Calculated properties

| compound | symmetry | case | method | volume [Å³ per atom] | experimental value |
|---|---|---|---|---|---|
| GaS | P63mc | - | PBE+D3(BJ) | 21.7 | GaS (P63/mmc): volume 21.57 Å³/atom (diffraction) |
| Hf₂TiMoN₄ | R3m | under biaxial strain of +2.25% in the (112̄0) plane | PET-OMAD-S (machine-learned potential) | 10.8 | - |